Calculated properties

At the SOGGA level, CsTlLi<sub>2</sub>Br<sub>4</sub> in I-42m, tetragonal shows an orientationally averaged effective hole mass (harmonic average) of 1.478 m_e, a modulus of rigidity (Hill average) of 6.72 GPa, a polycrystalline Young's modulus (Hill) of 17.60 GPa, a ν<sub>VRH</sub> of 0.310 and a longitudinal wave velocity of the polycrystalline aggregate of 2.369 km s⁻¹.

According to HSE, YNi<sub>4</sub>Ga<sub>2</sub>Al in R-3m, rhombohedral has a DOS within ~0.2 eV of E<sub>F</sub> of 0.307 states/eV per atom.

At the HSE level, Ge9Si7 in P3m1 shows a calculated E<sub>g</sub>^dir of 1.154 eV.

At the GGA-PBEsol level, SrZn2PbTe4 in P2/m shows a modulus of rigidity (Hill average) of 15.40 GPa, a polycrystalline Young's modulus (Hill) of 41.71 GPa, a ν<sub>VRH</sub> of 0.354, a longitudinal wave velocity of the polycrystalline aggregate of 3.162 km s⁻¹, a polycrystalline shear wave velocity of 1.502 km s⁻¹ and a θ<sub>D</sub> from the mean sound velocity of 164.8 K.

According to r²SCAN, Mg<sub>2</sub>Al in C2/c, monoclinic has a crystal density of 2.095 g/cc, an average nearest-neighbour interatomic distance of 2.995 angstrom, a unit-cell parameter a of 9.061 angstrom, a length of lattice vector b of 5.271 angstrom, a c of 5.907 angstrom and an interaxial angle β in the conventional cell of 121.8 °.

According to r²SCAN, Zr<sub>6</sub>SiP<sub>2</sub> in P-62m, hexagonal has a DOS within ~0.2 eV of E<sub>F</sub> of 0.291 states/eV per atom.

At the LDA level, SnCl<sub>3</sub>F<sub>3</sub>Si in C2/m, monoclinic shows a volume per atom of 21 Å³/atom.

According to GGA-PBEsol, Zr<sub>6</sub>RuC in P-1, triclinic has a min. optical phonon freq. at Γ (imag. as negative) of 76.18 cm^-1.

According to PET-OMat-S (machine-learned potential), LaCoO<sub>3</sub> in R-3c, rhombohedral (biaxially strained by -1% in the (0001) plane) has a volume per atom of 11 Å³/atom. In experiments on unstrained LaCoO3 (Pm-3m), the volume is 11.15 Å³/atom (diffraction).

According to HSE, tetragonal CaTiO<sub>3</sub> perovskite (uniaxially strained by -0.75% along [001]) has a strain averaged over the two transverse directions of 0.230 %.

At the PBEsol+DMFT level, NiSiP<sub>2</sub> in P-4m2, tetragonal (biaxially strained by +0.5% in the (001) plane) shows a largest local d moment surviving at long times in the paramagnet of 0.087 Bohr magnetons, a largest equal-time local magnetic moment of any d shell of 1.022 Bohr magnetons and a quasiparticle mass enhancement 1/Z of 1.235.

At the PET-MAD-S 1.6 (machine-learned potential) level, SrCaBeP<sub>2</sub> in Cmc2<sub>1</sub>, orthorhombic shows a modulus of rigidity (Hill average) of 36.39 GPa, a polycrystalline Young's modulus (Hill) of 90.04 GPa, a ν<sub>VRH</sub> of 0.237, a longitudinal wave velocity of the polycrystalline aggregate of 5.910 km s⁻¹, a polycrystalline shear wave velocity of 3.469 km s⁻¹ and a θ<sub>D</sub> from the mean sound velocity of 409.7 K.

According to r²SCAN, Ti3Co4Rh in R-3m has a bulk modulus of 211 GPa.

According to rSCAN, SrHfSe<sub>3</sub> in Cmcm, orthorhombic (remark: doubtful: it includes the strain energy of another functional's geometry) has an enthalpy of formation of -1.8 eV per atom.

According to GGA-PBEsol, Fe<sub>7</sub>Ga in I4/mmm, tetragonal (remark: doubtful) has an elastic modulus C<sub>12</sub> of 10.14 GPa.

According to LDA, BiTaO<sub>4</sub> in P2/c, monoclinic (with the lattice vectors of InTaO<sub>4</sub>) has a calculated energy band gap of 2.4 eV. Experimentally, unstrained BiTaO4 (phase not stated) has a band gap of 2.7 eV.

At the r²SCAN level, Ni<sub>3</sub>AgSn<sub>2</sub>Sb in Cm, monoclinic (biaxially strained by -1.5% in the (100) plane) shows a DOS within ~0.2 eV of E<sub>F</sub> of 0.437 states/eV per atom, a strain energy E<sub>s</sub> of 3.990 meV per atom and a mean in-plane stress (negative in compression) of -2.357 GPa.

At the r²SCAN level, A15 Ta<sub>3</sub>Sn shows an enthalpy of formation of -0.1 eV per atom.

According to r²SCAN, BaYb2NiO5 in Immm (-0.75% uniaxial strain along [001]) has a volume per atom of 13 Å³/atom. As measured, unstrained BaYb2NiO5 (Immm) has a volume of 13.11 Å³/atom (diffraction).

According to r²SCAN, Zr2Ti2Ru3N7 in R3m (-1.5% biaxial strain in the (0001) plane, other dimensions held) (remark: doubtful) has a strain energy E<sub>s</sub> of 10.90 meV per atom.

According to r²SCAN, Ti2NbMn3 in P4/mmm (-1.5% uniaxial strain along [001]) has a volume per atom of 13 Å³/atom.

According to GGA-PBEsol, MgNiC<sub>2</sub> in P4/nmm, tetragonal (remark: without LO-TO splitting) has a highest phonon wavenumber at q = 0 (without LO–TO splitting) of 1520 cm^-1.

At the r²SCAN level, Au<sub>5</sub>Al<sub>2</sub> in C2/c, monoclinic (with the lattice vectors of Cd<sub>5</sub>Al<sub>2</sub>) shows a DOS within ~0.4 eV of E<sub>F</sub> of 0.323 states/eV per atom.

According to SevenNet-l3i5+D3(BJ) (machine-learned potential), C<sub>6</sub>H<sub>6</sub>BrNO in P2<sub>1</sub>, monoclinic has a volume per atom of 10 Å³/atom. Measurements on C6H6BrNO (P21) find a volume of 11.13 Å³/atom (293 K, diffraction).